Calculated properties

[BLYP] monoclinic NiPS3 (nickel thiophosphate) (C2/m, no. 12) (remark: it relaxed far from the starting structure): spin magnetic moment of Ni = 1.21 Bohr magnetons; vs measured: ordered moment 1.05 μB (monoclinic layered honeycomb, for Ni, quoted from earlier experiment)
[DFT (PBE)] B20 chromium monosilicide: average volume per atom = 12 A^3/atom; vs measured: volume 12.33 Å³/atom (diffraction)
[rev-vdW-DF2] cubic Laves phase NbCr2: bulk modulus K = 236 GPa; vs measured: bulk modulus 229.4 GPa (experiment quoted from Chu et al. 1995)
[DFT (PBEsol)] tetragonal Na2ZnGe2Se6 (I4/mcm, no. 140): E_f = -0.6 eV atom⁻¹